formula	space group	case	theory	remark	result	experimental value
wurtzite MgSe	-	-	PBEsol	-	formation energy -1.22 eV per atom	MgSe (NaCl type (B1), Fm-3m): formation enthalpy -272 kJ/mol (298 K)
C49 TiSi2	Cmcm	(001) surface, 8.9 Å film	rSCAN	-	work function 4.64 eV	TiSi2 (Fddd): work function 3.95 eV
1T-SnSSe	-	atomically thin sheet, 4 layers	r²SCAN+D3(BJ)	doubtful	ionization potential 5.80 eV	-
SrMgHfTiO₆	Pmmm, No. 47	-	PBEsol	doubtful: the cell and its end members may not have kept one structure	energy of mixing from Sr2HfTiO6 and Mg2HfTiO6 in the P4/mmm structure 1.270 meV/atom	-
FeCoNi₂	Pmmm, No. 47	(110)-oriented surface, 4.0 Å film	PBEsol	-	mean distance to the nearest neighbour 2.381 Å; distance between the film's outermost nuclei 2.006 Å; shortest distance between two atoms 2.361 Å	-
RuNiGe2	P21	-	PBEsol	doubtful	density of states within about 0.2 eV of the Fermi level 0.193 states/eV per atom	-
H₅As₃O₁₀	P-1, No. 2	neutral hydrogen-site vacancy (site 1 of 3), 36-atom cell	r²SCAN+D3(BJ)	-	mean outward shift of the defect site's first shell of neighbours 0.075 Å; largest shift of a host atom 0.308 Å	-
LuNi4As2	P42/mnm	-	SevenNet-0 (machine-learned potential)	-	formation energy -0.63 eV per atom	-
LuYO₃	P3m1, No. 156	(11-20)-oriented surface, 5.4 Å film	HSE06@PBE	-	ionization potential 5.34 eV	-
ordered Ba₃Hf₀.₅Ti₀.₅O₅	I-42m, No. 121	-	PBE	doubtful: the cell and its end members may not have kept one structure	energy of mixing from Ba3TiO5 and Ba3HfO5 in the I4/mcm structure 4.468 meV/atom	-
MoSSe	P-3m1, No. 164	antimony replacing molybdenum, under -3% of biaxial strain in the (0001) plane (on the ordered crystal's own axes), 1 in 8	optB88-vdW	doubtful	net spin moment of the cell 0.244 μB; largest spin moment on one atom 0.055 μB	-
L12 Pt3Ni	Pm-3m	neutral Ni vacancy, 32-atom cell, Pt-rich	PBE	-	formation energy 0.61 eV	-
Ge2SSe	P21/m	sheet, 2 layers	revPBE	-	ionization potential 4.56 eV	Ge2SSe (alloy, Pnma): ionisation energy 5.6 eV (XPS)
PbCaTi2O6	Pmm2	neutral Ti vacancy, 30-atom cell	revTPSS	-	calculated gap between filled and empty levels 1.129 eV	-
ZnAg3	P63/mmc	(0001) surface, 6.9 Å film	r2SCAN	doubtful	density of states within about 0.2 eV of the Fermi level 0.266 states/eV per atom	-
RuIrO₄	P-42₁m, No. 113	(100)-oriented surface, 4.5 Å film	PBEsol	-	surface energy 1.95 J/m²	-
ordered Ga₀.₇₅In₀.₂₅P	Cm, No. 8	-	GFN1-xTB (tight binding)	-	volume 23.2 Å³ per atom	-
WMoIrCu₅	Amm2, No. 38	-	PET-OMat-S (machine-learned potential)	-	formation energy 0.24 eV per atom	-
HfZr₇C₅N₃	Cm, No. 8	-	PET-OMat-S (machine-learned potential)	-	volume 12.6 Å³ per atom	-
WS₂	P6₃/mmc, No. 194	atomically thin sheet, 3 layers	SevenNet-0+D3(BJ) (machine-learned potential)	-	cleavage energy 0.53 J/m²	-
RhPd₂	P-3m1, No. 164	neutral antisite rhodium on the palladium sublattice, 27-atom cell, Pd-rich	PBE	-	formation energy -0.09 eV	-
ordered Sn₀.₁Si₀.₄Ge₀.₅	Cm, No. 8	neutral silicon-site vacancy (site 2 of 2), 30-atom cell, from the pure elements	PBEsol	doubtful	formation energy 2.28 eV	-
GeBi₂Te₄	R-3m, No. 166	atomically thin sheet, 2 layers	HSE06	-	electron affinity 4.14 eV	-
ordered Si₀.₅Ge₀.₃₇₅Sn₀.₁₂₅	P3m1, No. 156	-	PBE	-	lattice constant a 4.024 Å; lattice constant c 13.31 Å	-
PtSeTe	P3m1, No. 156	neutral tellurium-site vacancy, 27-atom cell	PBE	-	density of states within about 0.4 eV of the Fermi level 0.392 states/eV per atom	-
rutile-type IrO₂	-	-	PBE	doubtful: it includes the strain energy of another functional's geometry	formation energy -0.78 eV per atom	formation enthalpy -243 kJ/mol (298 K, Barin thermochemical tables)
Cu₂TlSe₂	I4/mmm, No. 139	sulfur replacing selenium, 25% S	LAK	-	density of states within about 0.4 eV of the Fermi level 0.514 states/eV per atom	-
SeS₂	C2, No. 5	-	LDA	-	volume 21.5 Å³ per atom	-
TaNi2	I4/mmm	(001) surface, 15.6 Å film	PBEsol	-	surface energy 2.74 J/m²	-
Bi₂Sb₄Se₃Te₆	-	tin replacing antimony (site 1 of 2) in a sheet, 25% Sn	r2SCAN	-	work function 5.06 eV	-
Ta₂PdSe₆	C2/m, No. 12	atomically thin sheet, 1 layer	PBE+D3(BJ)	-	work function 5.06 eV	-
TaNbAsP	Imm2	(100) surface, 6.7 Å film	PBEsol	-	density of states within about 0.2 eV of the Fermi level 0.526 states/eV per atom	-